HSE06 hybrid DFT run on cubic Sr2VPtO6 [#225] finished: calculated bandgap = 0.00 eV
r2SCAN meta-GGA run on triclinic Y4In3GaO12 [#2] finished: ρ = 6.386 g/cm³, nearest-neighbor distance averaged over all atoms = 2.113 Å, unit-cell edge length a = 5.417 Å, lattice parameter b = 5.753 Å, cell length c = 8.025 Å, average nearest-neighbor distance at the 6-coordinate In site = 2.163 Å
r2SCAN meta-GGA run on tetragonal BaLaFeHfO6 [#82] (remark: not the ground state; doubtful: two programs disagree under PBEsol) finished: average nearest-neighbor distance at the 6-coordinate Hf site = 2.069 Å
PBEsol+DMFT run on Mn7Ru [I4/mmm] finished: highest long-lived on-site d-electron moment in the paramagnetic (PM) phase = 1.153 Bohr magnetons, maximum equal-time d-shell moment = 2.348 Bohr magnetons, effective mass enhancement = 2.026
HSE06 hybrid DFT run on tetragonal Co3Pd5 [#123], (001) plane strained biaxially by -3% finished: calculated bandgap = 0.00 eV
DFT-LDA run on wurtzite GaP [P63mc], at 4 GPa finished: average volume per atom = 19.3 Å³/atom; vs experiment: GaP (F-43m) at ambient pressure: volume 20.24 Å³/atom (diffraction)
DFT-LDA run on trigonal GePtS2Te2 [#164], lattice fixed to that of GeSnS2Te2 finished: calculated bandgap = 0.00 eV
SevenNet-0 (machine-learned potential) run on tetragonal V6Zn2N [#123] finished: average volume per atom = 12.6 Å³/atom
r2SCAN meta-GGA run on Ta4TiV3Fe4 [P2/m] finished: unit-cell edge length a = 4.954 Å, lattice parameter b = 5.048 Å, cell length c = 6.652 Å, ρ = 11.46 g/cm³, nearest-neighbor distance averaged over all atoms = 2.529 Å, cell angle beta (conventional cell) = 90.00 degrees
r2SCAN meta-GGA run on rhombohedral In2Al3N3P2 [#160], uniaxial [0001] strain of +3%, laterally clamped finished: nearest-neighbor distance averaged over all atoms = 2.099 Å, minimum first-shell distance around N = 1.918 Å, longest N–neighbour distance in the first coordination sphere = 2.189 Å
DFT (PBEsol) run on trigonal CuPdAu7 [#162] finished: DOS within ~0.4 eV of EF = 0.352 states/eV per atom
r2SCAN+rVV10 run on hexagonal Mo3Se2Te4 [#187] finished: unit-cell edge length a = 3.457 Å, cell length c = 21.45 Å, ρ = 7.153 g/cm³, nearest-neighbor distance averaged over all atoms = 2.658 Å
DFT (PBEsol) run on orthorhombic Zr3FeCu [#69] finished: DOS within ~0.2 eV of EF = 1.024 states/eV per atom
PET-MAD-S 1.6+D3(BJ) (machine-learned potential) run on monoclinic C2H4N2Te2 [#14] (remark: doubtful: it relaxed to a cell whose proportions differ from the given one's by over 8%) finished: average volume per atom = 15.4 Å³/atom
DFT (PBEsol) run on monoclinic Sn5SiC4 [#8], at 8 GPa finished: DOS within ~0.2 eV of EF = 0.320 states/eV per atom
DFT (PBEsol) run on monoclinic bismuth indate (BiInO3) [#10] finished: average nearest-neighbor distance at the 4-coordinate Bi site = 2.230 Å